compound; symmetry; functional; K0 [GPa]; expt.
monoclinic MnRuAs2; P21/m; r2SCAN; 105; -
U2Ru12Si7; P-6; r2SCAN; 225; -
Ti6CO2; P-31m; r2SCAN; 196; -
triclinic copper germanate (CuGeO3); P-1; r2SCAN+U+rVV10; 188; CuGeO3 (Pmma): bulk modulus 40 GPa (energy-dispersive synchrotron X-ray diffraction)
KSH; P21/m; r2SCAN+rVV10; 18; -
Chevrel-phase YMo6Se8; -; r2SCAN; 80; -
Sr3Pt2Zn; Pnma; r2SCAN; 43; -
rhombohedral Li3Rh2Bi2; R-3m; r2SCAN; 65; -
cubic titanium orthosilicate (TiSiO4); F-43m; r2SCAN+rVV10; 122; -
rhombohedral TlLuTe2; R-3m; r2SCAN+rVV10; 38; -
rhombohedral antimony; R-3m; r2SCAN+rVV10; 40; bulk modulus 38.3 GPa (measurement temperature between 1 and 300 K)
claudetite II (arsenic trioxide); P21/c; r2SCAN+U; 15; bulk modulus 21 GPa (synchrotron powder diffraction in helium to 30 GPa)
orthorhombic BaSrAg3; Cmcm; r2SCAN; 33; -
CuAl8; I4/mmm; r2SCAN; 100; -
BaCaPb; Pnma; r2SCAN; 28; -
Ti3Re2Cd; P4/mmm; r2SCAN; 159; -
monoclinic neodymium magnesium titanate (Nd2MgTiO6); P21/c; r2SCAN; 167; -
tetragonal BaAu2O4; I41/a; r2SCAN+U; 104; -
trigonal Zn2Ni(BC4N4)3(CN)4; P3m1; r2SCAN+rVV10; 17; -
orthorhombic TbY2Pd; Pnma; r2SCAN; 54; -
triclinic CsPr(CO3)2; P-1; r2SCAN+rVV10; 51; -
rhombohedral La2Ir3Al; R-3m; r2SCAN; 148; -
Hf4CoAg; P4/mmm; r2SCAN; 125; -
NaCuTe2; P4/nmm; r2SCAN+rVV10; 34; -